Calculated properties

HSE06+D3(BJ) predicts that triclinic S$_{5}$Se$_{3}$ in P1 (remark: doubtful) has a hole effective mass (harmonic mean over directions) of 0.861 mₑ.

DFT-r2SCAN predicts that the (11-20) surface of TiNb3C3 in R3m (7.7 Å film) has a surface energy γ of 3.22 J/m^2.

DFT-PBEsol predicts that Pt-site Al (AlPt) in tetragonal Co$_{2}$Fe$_{4}$NiPt in P4/mmm (1 in 4) has an average DOS within approximately ±0.4 eV of the Fermi level of 1.119 states/eV per atom, a DOS spin polarization near E$_{F}$ of -23.14 %, a net spin magnetization integrated over the cell of 55.45 Bohr magnetons and a max. atomic spin moment m$_{s}$ of 2.591 Bohr magnetons.

DFT-r2SCAN gives Zn-site Ni (NiZn) in cubic AgInPdZn in F-43m (1 in 8) an average DOS within approximately ±0.4 eV of the Fermi level of 0.298 states/eV per atom.

DFT-PBEsol predicts that Rh-site Co (CoRh) in cubic GePtRh in F-43m (1 in 8) has a substitutional energy of 0.88 eV.

DFT-PBEsol gives orthorhombic CePt in Cmcm a magnetization M of 0.19 Bohr magnetons per atom.

DFT-r2SCAN gives hexagonal Co$_{3}$VZr$_{2}$ in P6$_{3}$/mmc an average DOS within approximately ±0.4 eV of the Fermi level of 0.965 states/eV per atom.

DFT-r2SCAN predicts that the rhombohedral AsGaSZn(11-20) surface in R3m (17.6 Å film) has an E$_{vac}$ − E$_{VBM}$ of 5.47 eV.

DFT-PBEsol predicts that a neutral Ta vacancy defect (VTa) in orthorhombic Co$_{4}$Ir$_{2}$MoTa in Amm2 (32-atom cell) (remark: doubtful) has an average DOS within approximately ±0.4 eV of the Fermi level of 0.991 states/eV per atom and a max. atomic spin moment m$_{s}$ of 1.089 Bohr magnetons.

DFT-HSE06 predicts that Sr2AgZn in P4/mmm (remark: doubtful: it includes the strain energy of another functional's geometry) has an E$_{form}$ of -0.17 eV per atom.

MS2 gives tetragonal CaGePRh$_{2}$ in I4mm a computed bandgap of 0.00 eV.

DFT-r2SCAN gives the trigonal Co$_{3}$FeNi$_{8}$(10-10) surface in P-31m (3.7 Å film) (remark: doubtful: it includes the strain energy of another functional's geometry) a surface energy γ of 2.50 J/m^2.

AM05 gives tetragonal BaN$_{4}$Sn$_{2}$Sr in I-4 a volume per atom of 17.7 Å³/atom.

OFR2 gives orthorhombic CoPdRu$_{2}$Si$_{6}$W$_{2}$ in Fmm2 (remark: doubtful: it includes the strain energy of another functional's geometry) a ΔH$_{mix}$ relative to WRuCoSi$_{3}$ (Pmm2) and WRuPdSi$_{3}$ (Pmm2) of -10.65 meV/atom.

DFT-PBEsol predicts that a neutral Au-on-Sn antisite (AuSn) (site 3 of 3) in trigonal Au$_{3}$CuNi$_{2}$Sn$_{6}$ in P-3m1 (36-atom cell) has an average DOS within approximately ±0.4 eV of the Fermi level of 0.402 states/eV per atom.

MACE-MPA-0 (machine-learned potential) gives hexagonal nickel(II) telluride a volume per atom of 18.7 Å³/atom. Experimentally, it has a volume of 18.45 Å³/atom (diffraction).